At the r2SCAN level, B2NP (Pmc21) ((001) biaxial strain, ε = +3.6%) shows a first-shell P bond distance (max.) of 2.022 Å and a perpendicular strain ε⊥ along the (001) normal of -0.430 %. At the LDA level, TiMoS2Se2 (P-6m2) (remark: without LO-TO splitting) shows a highest Γ-point phonon frequency of 397 1/cm. At the r2SCAN level, MgAgAl4 (C2/m) shows an a-axis lattice constant of 4.987 Å, a cell length b of 8.679 Å, a unit cell dimension c of 5.034 Å, a density of 3.885 g cm⁻³, an average nearest-neighbor distance of 2.848 Å and an angle between the a and c axes of the conventional cell of 109.6 degrees. In experiments on Al0.5In0.5P (alloy, F-43m), the smallest direct gap is 2.69 eV (film, 5 K). At the GW (G0W0 from HSE06) level, InAlP2 (P-4m2) shows a calculated band gap Eg of 2.40 eV. At the HSE06 level, Ir3ZnGa2 (P4/mmm) shows a formation enthalpy of -0.55 eV/atom. According to PET-OMat-S (machine-learned potential), Ba4Ga3Si5 (P3m1) has a cell volume per atom of 26.7 Å3/atom. According to RS-DDH+SOC, Y2OSeF2 (R-3m) has a calculated band gap Eg of 4.06 eV. According to PBEsol+U+SOC, normal spinel Zn2SnO4 (Fd-3m) (lattice fixed to that of Zn2PbO4) has a calculated band gap Eg of 0.56 eV. According to PBEsol, LiAuTe (F-43m) has a density of 8.383 g cm⁻³, an average nearest-neighbor distance of 2.773 Å, an a-axis lattice constant of 6.404 Å and an average distance from the Li site to its 4 nearest neighbors of 2.773 Å. At the PBEsol level, cubic perovskite CsCaBr3 shows a lowest zone-center optical phonon frequency (negative if imaginary) of 29.27 1/cm. According to PBEsol, Ca2LaTaO6 (R-3) has a single-crystal elastic constant C13 of 74.48 GPa, a single-crystal elastic constant C33 of 193.1 GPa, a single-crystal elastic constant C44 of 58.62 GPa, a Voigt-Reuss-Hill Poisson ratio ν_VRH of 0.295, a longitudinal sound velocity vl (polycrystalline) of 6.120 km s⁻¹ and a polycrystalline transverse sound velocity of 3.301 km s⁻¹. According to HSE06+D3(BJ), Zr3S3SeTe2 (Cm) ((001) biaxial strain, ε = -1.5%) has a calculated band gap Eg of 0.82 eV.